First-principles data

formula & symmetry & case & method & remark & magnetization M [μB/atom] & observed \\
\hline
CdVO3 & Cmmm & - & DFT-LDA & - & 0.19 & CdVO3 (Pnma): net moment = 0.2 μB/atom (roughly, at 2 K, by SQUID magnetometry, on a polycrystal) \\
trigonal sodium thallium manganese oxide Na11Tl3Mn2O9 & P3, trigonal & - & r2SCAN meta-GGA & - & 0.40 & - \\
rhombohedral potassium manganese zinc fluoride K4MnZn3F12 & R-3m, rhombohedral & - & r2SCAN meta-GGA & - & 0.25 & - \\
Ba2TiRuO6 & P4/mmm & -1.5% biaxial strain in the (001) plane, other dimensions held & DFT (PBEsol) & doubtful & 0.02 & - \\
MgNiFe4O8 & R3m & -0.8% biaxial strain in the (0001) plane & LAK & not the ground state & 1.57 & MgNiFe4O8 (alloy, Fd-3m): saturation moment per atom = 0.2132 μB (nanostructure, 5 K, SQUID saturation magnetization) \\
orthorhombic rubidium dysprosium palladium oxide RbDyPdO3 & Imm2, orthorhombic & - & DFT (PBEsol) & - & 0.83 & - \\
PtReSe4 & P3m1 & at 1.5 GPa & MS2 & - & 0.16 & - \\
cubic Pt-Fe compound PtFe & Pm-3m, cubic & on the lattice of CoFe & RPBE+SOC & - & 1.44 & unstrained PtFe (L1_0, P4/mmm): saturation moment per atom = 1.7 μB (approximate value, magnetometry) \\
NbTiV2O8 & Pm & - & WC & - & 0.24 & - \\
monoclinic Co-Cu compound CoCu & C2/m, monoclinic & - & DFT (PBE) & - & 0.79 & - \\
tetragonal Fe-Pd-Pt compound Fe6PdPt & P4/mmm, tetragonal & - & DFT (PBEsol) & - & 2.07 & - \\
tetragonal Mn-Zn-Al compound Mn2ZnAl & P4/mmm, tetragonal & +1.6% uniaxial strain along [001], other dimensions held & DFT (PBEsol) & - & 1.27 & - \\